Computed values

Within PBE, ZnCNi3 in Pm-3m is found to have a volume per atom of 11 Å³/atom.
Mg7Li in P-6m2 was studied in PBE, where its volume per atom equals 22 Å³/atom.
As measured, unstrained Ga (Cmce) has a volume of 19.47 Å³/atom (diffraction). Ga in Cmce (+0.5% uniaxial strain along [100]) was studied in PBEsol, where its volume per atom equals 19 Å³/atom.
In experiments on unstrained Pd3Ti (Pm-3m), the volume is 13.94 Å³/atom (diffraction). L12 Pd3Ti (-1.6% uniaxial strain parallel to [001]) was studied in PBEsol, where its volume per atom equals 14 Å³/atom.
CaAl2Si2-type Cd2BaAs2 was studied in PET-OMat-S (machine-learned potential), where its volume per atom equals 28 Å³/atom.
AuAg3 in Fm-3m was studied in PET-OMAD-S (machine-learned potential), where its volume per atom equals 17 Å³/atom.
As measured, ZrC (Fm-3m) at ambient pressure has a volume of 12.98 Å³/atom (298 K, diffraction). Within r2SCAN, rock-salt ZrC in Fm-3m (at 4 GPa) is found to have a volume per atom of 13 Å³/atom.
Within GFN1-xTB (tight binding), zinc-blende BeSe in F-43m is found to have a volume per atom of 17 Å³/atom.
In experiments on AgCl (Fm-3m), the volume is 21.33 Å³/atom (diffraction). rock-salt AgCl in Fm-3m was studied in PBEsol, where its volume per atom equals 20 Å³/atom.
Al2AsSb in P-4m2 (under biaxial strain of -2% in the (001) plane) was studied in PBE, where its volume per atom equals 27 Å³/atom.
Measurements on Li2S (Fm-3m) find a volume of 15.62 Å³/atom (diffraction). cubic Li2S was studied in PET-OMAD-S (machine-learned potential), where its volume per atom equals 15 Å³/atom.
HfNiGe in F-43m (-3.6% biaxial strain in the (001) plane) was studied in PBEsol, where its volume per atom equals 15 Å³/atom.
NbSiC2 in P3m1 was studied in PBEsol, where its volume per atom equals 12 Å³/atom.
Within PET-OMat-S (machine-learned potential), Al2BSb3 in I-4m2 is found to have a volume per atom of 26 Å³/atom.
Measurements on unstrained GaN (P63mc) find a volume of 11.52 Å³/atom (diffraction). Within LDA, wurtzite GaN in P63mc (-1.5% biaxial strain in the (0001) plane) is found to have a volume per atom of 11 Å³/atom.
Within MACE-MPA-0 (machine-learned potential), SnSi3 in Fmm2 (under biaxial strain of +0.5% in the (001) plane) is found to have a volume per atom of 25 Å³/atom.